Calculated properties

Crystal & Symmetry & Case & Theory & Remark & Result & experimental value \\
\hline
Ir & - & - & GGA-PBE & - & volume 14.4 Å³/atom & volume 14.15 Å³/atom (diffraction) \\
AlAs & - & -1.6% axial strain in the [001] direction & PBE+D3 & without LO-TO splitting & top optical phonon 354 cm-1 & unstrained AlAs (zinc blende, F-43m): highest zone-centre phonon 363 cm⁻¹ (Raman) \\
KO$_{3}$Br & No. 160 & - & GGA-PBEsol & - & lowest optical phonon at the zone centre (negative if imaginary) 99.35 cm⁻¹ & - \\
ordered AlSb$_{0.5}$P$_{0.5}$ & No. 156 & - & PET-OMAD-S (machine-learned potential) & - & bulk modulus 63 GPa & - \\
CdTe & - & +3% axial strain in the [001] direction & Stillinger-Weber (force field) & - & energy relative to the unstrained cell 3.100 meV/atom; uniaxial stress, positive in tension 0.975 GPa & - \\
Rh & Fm-3m & - & WC+SOC & - & density of states within about 0.2 eV of the Fermi level 1.276 states/eV per atom; mean Fermi velocity 6.068 10⁵ m/s & - \\
TaWAl$_{6}$ & No. 65 & - & GGA-PBEsol & - & elastic Debye temperature 491.4 K & - \\
Ti$_{2}$CGa MAX phase & - & - & GGA-PBEsol & - & energy of formation -0.84 eV/atom & - \\